Computed values

crystal & symmetry & case & theory & remark & result & expt. \\
\hline
rhombohedral BiInSnGeTe$_6$ & R3, No. 146 & temperature: 900, bands: hse06, carriers: electrons, doping: 19 & perturbation theory (r²SCAN) & - & ε$_∞$ used in AMSET 13.7 & - \\
monoclinic Cu$_2$Ta$_3$NbO$_{11}$ & Cc, No. 9 & - & r²SCAN+U & - & volume 12 A^3/atom & - \\
orthorhombic caustic potash & Cmc2$_1$, No. 36 & - & r²SCAN+rVV10 & - & computed bandgap energy 4.6 eV & - \\
La2MgZrS6 & P21/c & - & HSE06 & - & computed smallest direct band-gap energy E$_g$,dir 2.74 eV & - \\
cubic BaBi$_2$Si$_3$O$_9$(TeO$_3$) & P2$_1$3, No. 198 & - & HSE06 & - & computed E$_g$ (with SOC) 4.40 eV & - \\
orthorhombic dicalcium germanate & Pbca, No. 61 & - & HSE06 & - & computed bandgap energy 5.2 eV & - \\
monoclinic Cu$_2$ZnGaSi$_2$P$_3$S$_3$ & P2, No. 3 & - & r²SCAN+rVV10 & - & volume 18 A^3/atom & - \\
cubic yttrium platinum antimonide(100) slab & F-43m, No. 216 & - & r2SCAN & may be polar & surface energy γ 1.3 J/m² & - \\
tetragonal BaCu$_6$O$_4$ & P4$_1$22, No. 91 & temperature: 300 & Boltzmann equation in PET-MAD, on a structure that the potential relaxed and DFT didn't & - & MLIP-BTE fraction of phonon thermal conductivity arising from intermode tunneling at 300 K 43.41 %; proportion of heat-carrying phonon scattering due to 4-phonon interactions at 300 K (Peierls-Boltzmann equation, machine-learning force field) 13.7 %; thermal-conductivity-weighted median phonon mean free path at 300 K from the BTE with a machine-learning interatomic potential 4.6 nm; a-axis lattice thermal conductivity at 300 K (BTE, machine-learned potential) 0.70 W/(m·K); lattice thermal conductivity κ$_b$ at 300 K from BTE calculations with an ML potential 0.70 W/(m·K); lattice thermal conductivity κ$_L$ in the c direction at 300 K from the phonon BTE with a machine learning interatomic potential 0.90 W/(m·K) & - \\
hexagonal osmium diboride & - & - & HSE06+D3 & - & computed bandgap energy 0.0 eV & OsB2 (Pmmn): band gap = 0 eV (a metal, no gap) \\
orthorhombic WMo$_3$Re$_4$ & Pmm2, No. 25 & - & isotropic Eliashberg theory in r²SCAN & - & r2SCAN-based critical temperature within the isotropic Migdal–Eliashberg formalism 16.7 K & - \\
hexagonal Ce$_2$Ta$_3$Nb$_3$S$_{12}$ & P-62m, No. 189 & - & HSE06 & - & computed smallest direct band-gap energy E$_g$,dir 1.11 eV & - \\
cubic dysprosium sesquioxide & Ia-3, No. 206 & - & r2SCAN & - & formation enthalpy -3.9 eV/atom & formation enthalpy = -1863.1 kJ/mol (298 K) \\
hexagonal TaSi$_2$N$_4$ & P6$_3$/mmc, No. 194 & - & r2SCAN & - & shear modulus 81 GPa; Young's modulus E 195 GPa & - \\
monoclinic CdBe$_5$Se$_6$ & Cm, No. 8 & carriers: holes & a thermal average over PBEsol's bands (fitted to HSE06's, with spin-orbit coupling) & - & hole conductivity effective mass (HSE06 bands) 0.593 m₀ & - \\
monoclinic ScZr$_4$AlSi$_2$N & C2/m, No. 12 & - & PBEsol & - & volume 17 A^3/atom & - \\
tetragonal Sr$_3$Ag$_{10}$S$_2$F$_4$ & I4/mmm, No. 139 & - & r2SCAN & - & volume 18 A^3/atom & - \\
garnet-type Li$_3$Lu$_3$Te$_2$O$_{12}$(100) slab & - & - & r2SCAN & may be polar & surface energy γ 1.7 J/m² & - \\
rhombohedral Mg$_2$Be$_2$TiN$_4$ & R-3m, No. 166 & - & HSE06 & - & computed smallest direct band-gap energy E$_g$,dir 2.70 eV & - \\
trigonal barium perrhenate & P31m, No. 157 & - & HSE06 & - & computed smallest direct band-gap energy E$_g$,dir 5.65 eV & - \\
hexagonal HfTaN$_2$ & P6$_3$/mmc, No. 194 & - & r2SCAN & - & current spin polarization (I$_{maj}$ − I$_{min}$)/(I$_{maj}$ + I$_{min}$) 0.00 %; minimum plasma energy ħω_p over all directions 4.77 eV; maximum directional plasma frequency ω$_p$,max 5.94 eV; resistivity × mean free path (ρλ) 10.0 10⁻¹⁶ Ω m²; resistivity times electron mean free path along the axis where the product is smallest 7.3 10⁻¹⁶ Ω m²; ρ × λ (worst-case axis) 12.3 10⁻¹⁶ Ω m² & - \\
orthorhombic Mg$_3$WN$_4$ & Pmn2$_1$, No. 31 & - & r2SCAN & - & maximum thickness-extensional electromechanical coupling k_t² 11.0 %; d$_{33}$,max 14.3 pC/N; maximum longitudinal piezoelectric stress coefficient 1.33 C/m²; largest thin-film transverse piezoelectric coefficient e31,f 1.26 C/m²; piezoelectric voltage coefficient g$_{33}$ along the direction of its maximum 127.8 mV m/N; maximum energy harvesting figure of merit e$_{31}$,f²/ε 16.1 GPa & - \\
LiGa4GeO8 & F-43m & - & r2SCAN & - & total magnetic moment per atom 0.0 Bohr magnetons per atom & - \\
Sr2Sn & Pnma & - & r2SCAN & - & volume 38 A^3/atom & volume = 37.94 Å³/atom (diffraction) \\
tetragonal GeMo$_2$O$_6$ & P4$_2$/mnm, No. 136 & - & r²SCAN+rVV10 & - & shear modulus 113 GPa; Young's modulus E 298 GPa & - \\
cubic Nb$_6$AuIn & Pm-3, No. 200 & - & r2SCAN & - & mass per unit volume 9.93 g/cm³; energy relative to competing phases 34 meV per atom; E$_{coh}$ 5.63 eV/atom; DOS at E$_F$ 1.50 per eV per atom & - \\
cubic PtSbSe(210) slab & P2$_1$3, No. 198 & - & LDA & - & surface energy γ 0.8 J/m² & - \\
tetragonal BeAl$_2$SnAs$_4$ & I-42m, No. 121 & - & HSE06 & - & volume 23 A^3/atom & - \\
orthorhombic WMoS$_8$ & Amm2, No. 38 & - & vdW-DF-cx & - & computed smallest direct band-gap energy E$_g$,dir 1.24 eV & - \\
tetragonal Al$_2$SiO$_5$ & I4$_1$/amd, No. 141 & temperature: 600, mass of: Al, mass: 52.0 & Boltzmann equation in r²SCAN, with Al's mass set to 52 & - & average lattice thermal conductivity at 600 K (BTE, r2SCAN) with the atomic mass of one element changed 7.02 W/(m·K); lattice thermal conductivity along the most conductive direction at 600 K (BTE, r2SCAN, atomic mass of one element changed) 8.66 W/(m·K); lattice thermal conductivity along the least conductive direction at 600 K (BTE, r2SCAN, one element's atomic mass modified) 3.72 W/(m·K); lattice thermal conductivity anisotropy κ$_{max}$/κ$_{min}$ at 600 K with one element's mass changed (BTE, r2SCAN) 2.33; r2SCAN BTE isotope-pure κ$_{ph}$ at T = 600 K, averaged over directions, with one element assigned a different mass 7.02 W/(m·K); mean fractional linewidth ⟨Γ/ω⟩ at T = 600 K from the phonon BTE (r2SCAN, one element assigned a different mass) 3.82 % & - \\
orthorhombic TaNbAs$_2$(103) slab & Imm2, No. 44 & - & r²SCAN+rVV10 & - & surface energy γ 2.3 J/m² & - \\
tetragonal Li$_2$AcAlS$_4$ & I-42m, No. 121 & - & r2SCAN & - & formation enthalpy -1.8 eV/atom & - \\